Computed values

r2SCAN gives EuAuAs in P63/mmc a largest atomic magnetic moment of 6.87 Bohr magnetons, a net magnetization of 1.15 T, an abs((N_↑ − N_↓)/(N_↑ + N_↓)) at EF of 84 % and an energy advantage of parallel spin alignment over the best alternative arrangement of 7 meV per magnetic atom. As measured, EuAuAs (P63/mmc) has a saturation moment per atom of 2.267 μB (in a saturating field, along c, 2 K, magnetisation isotherm).
r2SCAN predicts that monoclinic Ni2Mg3O6 in C2 has a largest atomic magnetic moment of 1.59 Bohr magnetons, a net magnetization of 0.00 T and an energy advantage of parallel spin alignment over the best alternative arrangement of -83 meV per magnetic atom.